Simulation summary

CH3O3PSn (space group P21/c, No. 14) | r2SCAN+rVV10 | calculated minimum vertical gap between the valence and conduction bands: 4.13 eV | bandgap calculated with spin–orbit coupling (SOC): 4.11 eV
Lu2Si2O7 (space group C2/m, No. 12) | GW (G0W0 from r2SCAN) | calculated minimum vertical gap between the valence and conduction bands: 7.60 eV | Z_VBM: 0.80 | quasiparticle renormalization factor Z at the CBM: 0.86 | bandgap calculated with spin–orbit coupling (SOC): 7.52 eV | calculated direct gap Eg,dir with spin-orbit coupling included: 7.52 eV [measured: optical gap 7.15 eV (10 K, exciton peak in synchrotron VUV luminescence excitation)]
RbAgPuS3 (space group P21/m) | hybrid DFT (HSE06) | calculated minimum vertical gap between the valence and conduction bands: 1.04 eV
NiTi2O2(PO4)2 (space group P21/c, No. 14) | hybrid DFT (HSE06) | calculated minimum vertical gap between the valence and conduction bands: 4.66 eV
K3Ba2TcO6 (space group C2/m) | hybrid DFT (HSE06) | calculated minimum vertical gap between the valence and conduction bands: 1.78 eV
Ba2VS3F2 (space group Pnma) | hybrid DFT (HSE06) | calculated minimum vertical gap between the valence and conduction bands: 2.27 eV
BaCdGa4O8 (space group Imm2, No. 44) | DFT (r2SCAN) | calculated minimum vertical gap between the valence and conduction bands: 3.04 eV
Na2PtH6 (space group Fm-3m) | DFT (r2SCAN) | calculated minimum vertical gap between the valence and conduction bands: 4.76 eV | bandgap calculated with spin–orbit coupling (SOC): 3.83 eV
PtTeI2 (space group P21/m, No. 11) | hybrid DFT (HSE06) | calculated minimum vertical gap between the valence and conduction bands: 0.93 eV | bandgap calculated with spin–orbit coupling (SOC): 0.00 eV
C5H5NCl2 (space group P21/m) | r2SCAN+rVV10 | calculated minimum vertical gap between the valence and conduction bands: 3.08 eV
Li2AgPtF8 (space group Cmmm, No. 65) | DFT (r2SCAN) | calculated minimum vertical gap between the valence and conduction bands: 1.18 eV | bandgap calculated with spin–orbit coupling (SOC): 1.10 eV
CaCd2Br6 (space group C2/m, No. 12) | hybrid DFT (HSE06) | calculated minimum vertical gap between the valence and conduction bands: 4.28 eV | bandgap calculated with spin–orbit coupling (SOC): 4.13 eV
ordered Cs0.5Rb0.5TlCl2 (space group P2/m, No. 10) | hybrid DFT (HSE06) | calculated minimum vertical gap between the valence and conduction bands: 4.38 eV | bandgap calculated with spin–orbit coupling (SOC): 4.07 eV | calculated direct gap Eg,dir with spin-orbit coupling included: 4.20 eV
C11H5N3O4 (space group P-1, No. 2) | r2SCAN+rVV10 | calculated minimum vertical gap between the valence and conduction bands: 1.66 eV
RaGa2Te4 (space group I422, No. 97) | hybrid DFT (HSE06) | calculated minimum vertical gap between the valence and conduction bands: 1.64 eV | bandgap calculated with spin–orbit coupling (SOC): 1.01 eV | calculated direct gap Eg,dir with spin-orbit coupling included: 1.61 eV
KMnTiS3 (space group P-1, No. 2) | hybrid DFT (HSE06) | calculated minimum vertical gap between the valence and conduction bands: 1.80 eV
CrCl3 (space group C2/m, No. 12) | GW (G0W0 from r2SCAN) | calculated minimum vertical gap between the valence and conduction bands: 4.14 eV | bandgap calculated with spin–orbit coupling (SOC): 4.11 eV | energy separation between the spin-up and spin-down valence band maxima: 1.21 eV | separation of the spin-resolved conduction band edges Ec↑ and Ec↓: 0.44 eV | Z_VBM: 0.72 | quasiparticle renormalization factor Z at the CBM: 0.71 [measured: optical gap 3.1 eV (monoclinic layered, optical transmission)]
PtRhF6 (space group P-1, No. 2) | hybrid DFT (HSE06) | calculated minimum vertical gap between the valence and conduction bands: 2.25 eV
LiPbI3 (space group P21/m, No. 11) | hybrid DFT (HSE06) | calculated minimum vertical gap between the valence and conduction bands: 3.43 eV | bandgap calculated with spin–orbit coupling (SOC): 2.53 eV | calculated direct gap Eg,dir with spin-orbit coupling included: 2.56 eV
CaGa4S7 (space group Pmn21) | hybrid DFT (HSE06) | calculated minimum vertical gap between the valence and conduction bands: 3.79 eV | bandgap calculated with spin–orbit coupling (SOC): 3.79 eV
CsSrNpCl6 (space group P-31c, No. 163) | r2SCAN+U | calculated minimum vertical gap between the valence and conduction bands: 2.92 eV | bandgap calculated with spin–orbit coupling (SOC): 2.75 eV
Li3Ce3PuS8 (space group R-3m) | hybrid DFT (HSE06) | calculated minimum vertical gap between the valence and conduction bands: 1.47 eV
Sn(BF4)2 (space group C2/m) | hybrid DFT (HSE06) | calculated minimum vertical gap between the valence and conduction bands: 6.69 eV | bandgap calculated with spin–orbit coupling (SOC): 6.26 eV | calculated direct gap Eg,dir with spin-orbit coupling included: 6.62 eV
La4Ti3O12 (space group P-1, No. 2) | hybrid DFT (HSE06) | calculated minimum vertical gap between the valence and conduction bands: 4.98 eV | bandgap calculated with spin–orbit coupling (SOC): 4.85 eV [measured: La4Ti3O12 (R-3): optical gap 3.9 eV (at an unstated temperature, from a diffuse-reflectance Tauc plot, on a powder), band gap 3.95 eV (powder, diffuse reflectance onset)]
Ba3SrCa2Te6 (space group C2/m, No. 12) | hybrid DFT (HSE06) | calculated minimum vertical gap between the valence and conduction bands: 2.39 eV | bandgap calculated with spin–orbit coupling (SOC): 1.93 eV | calculated direct gap Eg,dir with spin-orbit coupling included: 2.12 eV
C6H18CoHgN4Sb2Se5 (space group P-1, No. 2) | r2SCAN+rVV10 | calculated minimum vertical gap between the valence and conduction bands: 1.75 eV | bandgap calculated with spin–orbit coupling (SOC): 1.68 eV
Ba3Sr2Si2N6 (space group C2/c, No. 15) | hybrid DFT (HSE06) | calculated minimum vertical gap between the valence and conduction bands: 2.37 eV | bandgap calculated with spin–orbit coupling (SOC): 2.28 eV
ordered Rb2Ge0.5Si0.5O3 (space group Cm, No. 8) | hybrid DFT (HSE06) | calculated minimum vertical gap between the valence and conduction bands: 5.21 eV | bandgap calculated with spin–orbit coupling (SOC): 5.14 eV
C18H54B2P2Si4 (space group P-1) | r2SCAN+rVV10 | calculated minimum vertical gap between the valence and conduction bands: 5.80 eV
KNpO2(CO3) (space group P63/mmc, No. 194) | hybrid DFT (HSE06) | calculated minimum vertical gap between the valence and conduction bands: 4.08 eV
C30H30O6S2 (space group C2) | r2SCAN+rVV10 | calculated minimum vertical gap between the valence and conduction bands: 3.60 eV
TaP4S5Cl5 (space group P-1) | hybrid DFT (HSE06) | calculated minimum vertical gap between the valence and conduction bands: 2.88 eV | bandgap calculated with spin–orbit coupling (SOC): 2.83 eV | calculated direct gap Eg,dir with spin-orbit coupling included: 2.83 eV